r2SCAN run on ZnPt2Ga intermetallic (space group I4/mmm) finished: density of states within about 0.2 eV of the Fermi level = 0.208 states/eV per atom, mean Fermi velocity = 11.52 10⁵ m/s, Drude plasma energy (mean over directions) = 7.466 eV, Drude plasma energy (in the basal plane) = 6.132 eV, Drude plasma energy (along c) = 9.593 eV, resistivity times mean free path, ρλ (mean over directions) = 11.17 10⁻¹⁶ Ω m²
HISS run on Sn2TiS4Se2 (space group P-3m1) finished: calculated band gap = 1.34 eV
SOGGA run on CaCu4Bi2 intermetallic (space group R-3m) finished: formation energy = -0.08 eV per atom
LDA run on tin selenide SnSe2 (space group R-3m), at 6 gigapascals finished: lowest optical phonon at the zone centre (negative if imaginary) = 112.8 cm⁻¹
r2SCAN run on SbGa3P4 (space group P3m1) finished: formation energy = -0.20 eV per atom
RS-DDH+SOC run on silver indium gallium selenide Ag2InGaSe4 (space group I-4) finished: calculated band gap = 0.98 eV [experiment: AgGa0.5In0.5Se2 (alloy, I-42d): band gap 1.4 eV (optical transmission edge)]
MS2 run on tantalum oxide Ta2O5 (space group C2/m), at 3 gigapascals finished: calculated band gap = 2.29 eV [experiment: Ta2O5 (phase not stated) at ambient pressure: band gap 3.9 eV]
r2SCAN run on Na3HCl2 (space group P-3m1) (remark: without LO-TO splitting) finished: highest zone-center phonon frequency = 717 cm⁻¹
PBEsol run on gamma-MoC (space group P-6m2), +1% biaxial strain in the (0001) plane finished: calculated band gap = 0.00 eV [experiment: unstrained MoC (NaCl type, Fm-3m): band gap 0 eV (a metal, no gap)]
PET-OMat-S (machine-learned potential) run on Ga4InN2As3 (space group R3m) finished: shear modulus (Hill average) = 38.04 GPa, Young's modulus (Hill average) = 97.59 GPa, elastic constant C11 = 126.0 GPa, elastic constant C12 = 53.35 GPa, elastic constant C13 = 38.03 GPa, elastic constant C33 = 163.7 GPa
PET-OMat-S (machine-learned potential) run on Nb2MoAl9 (space group Fmmm) finished: formation energy = -0.38 eV per atom
PBEsol run on AlGa3N3P (space group P3m1) finished: volume = 13.0 Å³ per atom
HSE06 run on MnRhPtGa intermetallic (space group F-43m) finished: lowest optical phonon at the zone centre (negative if imaginary) = 148.8 cm⁻¹
CHGNet 0.3.0+D3(BJ) (machine-learned potential) run on barium titanium tungsten oxide BaTiWO6 (space group P312) finished: bulk modulus = 75 GPa
PBEsol run on ScZrRuCo intermetallic (space group F-43m), in the unit cell of ScZrRuIr finished: net magnetic moment = 0.01 μB per atom
r2SCAN run on La2AgIn3 intermetallic (space group P3m1), at 1.5 gigapascals finished: change in volume = -2.492 %